Computed values

HSE06@PBE predicts that WMoS₃Te [#156] ((0001) biaxial strain, ε = +1.6%) has a calculated band gap of 0.56 eV. vdW-DF-C09 gives Ga₅P₂As₃ [#119] (ε_[100] = +0.5%, uniaxial) a calculated band gap of 0.58 eV. When unstrained GaAs0.6P0.4 (alloy, F-43m) is measured, the band gap is 1.91 eV (300 K). B3LYP predicts that thortveitite-type manganese pyrovanadate ((100) biaxial strain, ε = +2%) has a calculated band gap of 1.75 eV. When unstrained Mn2V2O7 (beta, monoclinic thortveitite-like, C2/m) is measured, the band gap is 1.75 eV (powder, UV-vis diffuse reflectance). DFT-HSE06 predicts that Mg₃Zn₃SSe₅ [#156] (at the lattice parameters of Cd₃Zn₃SSe₅) has a calculated band gap of 2.73 eV. vdW-DF-C09 gives TiBiRu₂O₆ [#146] a calculated band gap of 0.00 eV. DFT-PBE predicts that ZrNb₂N₃ [#164] (under 8 GPa pressure) has a calculated band gap of 0.00 eV. rev-vdW-DF2 predicts that PtBrCl [#9] ((010) biaxial strain, ε = +0.5%) has a calculated band gap of 0.64 eV. DFT-PBEsol gives zircon-type scandium orthophosphate [#141] a calculated band gap of 4.69 eV. In the lab, it shows a band gap of 7.2 eV. DFT-r2SCAN predicts that CsRbCl₂ [#164] (+3% biaxial (0001) strain at constant perpendicular cell length) has a calculated band gap of 5.39 eV. HSE06@PBE gives HfZr₃O₈ [#115] a calculated band gap of 6.16 eV. rVV10+U gives BaSrZrHfO₆ [#47] a calculated band gap of 3.43 eV. DFT-PBE predicts that TmAg₂B₂C [#139] has a calculated band gap of 0.00 eV. PBEsol+D3(BJ) predicts that gallium(III) phosphide (GaP) ([110], [001] shear strain component = +4.5%) has a calculated band gap of 1.14 eV. Measurements on GaP (F-43m) find a band gap of 2.3 eV (p-type). DFT-r2SCAN gives GeZnO₂ [#51] a calculated band gap of 0.22 eV. HSE03 gives Pb₂SSe [#38] a calculated band gap of 1.25 eV. As measured, PbS0.5Se0.5 (alloy, Fm-3m) has a band gap of 0.33 eV (300 K). HSEsol predicts that Al₂PCl₂Br [#10] ([001], [010] shear strain component = +3%) (remark: doubtful: the cell may not be fully relaxed) has a calculated band gap of 2.68 eV. HSE06@PBE predicts that In₄P₃As [#8] (+1.5% biaxial (001) strain at constant perpendicular cell length) has a calculated band gap of 0.77 eV. HSE06@PBE gives cubic double perovskite BYNO ((001) biaxial strain, ε = -0.75%) a calculated band gap of 4.88 eV. Experiment gives unstrained Ba2YNbO6 (Fm-3m) a band gap of 3.8 eV (powder, diffuse reflectance). DFT-r2SCAN predicts that Zn₂Sn₃O₈ [#12] has a calculated band gap of 2.02 eV. PBE+D3 gives magnesium antimonide (Mg₃Sb₂) [#224] a calculated band gap of 0.38 eV. Experimentally, Mg3Sb2 (P-3m1) has a band gap of 0.8 eV. HSEsol predicts that AlInAsSb [#25] has a calculated band gap of 0.80 eV. DFT-HSE06 predicts that monoclinic tungsten dioxide [#14] (at the lattice parameters of HfO₂) (remark: doubtful: the step to a band edge, which was taken from another method's bands, may not hold here) has a calculated band gap of 0.00 eV. DFT-r2SCAN predicts that hexagonal lithium phosphide [#194] ((0001) biaxial strain, ε = +2%) has a calculated band gap of 1.19 eV. WC gives paraelectric LN ((0001) biaxial strain, ε = +1.5%) a calculated band gap of 2.42 eV. Experimentally, unstrained LiNbO3 (ferroelectric, R3c) has an optical gap of 3.78 eV (direct, optical absorption). r2SCAN+rVV10 gives SnMgS2 [I4mm] a calculated band gap of 1.46 eV. DFT-PBEsol predicts that BaCaTi₂O₆ [#44] ((100) biaxial strain, ε = -1%) has a calculated band gap of 2.08 eV. DFT-PBEsol gives FeAsCl [#31] a calculated band gap of 0.34 eV. DFT-HSE06 predicts that PbCaHfSnO₆ [#216] has a calculated band gap of 4.85 eV. PBE0 gives Ge3Si [P3m1] (+2.4% biaxial strain in the (0001) plane, other dimensions held) a calculated band gap of 0.00 eV. B3LYP gives ScInGaN3 [Imm2] a calculated band gap of 2.66 eV. DFT-PBE gives Au₂PCl [#160] a calculated band gap of 0.00 eV. DFT-PBE predicts that PbZn5S6 [P3m1] (on the lattice of CdZn5S6) has a calculated band gap of 1.03 eV.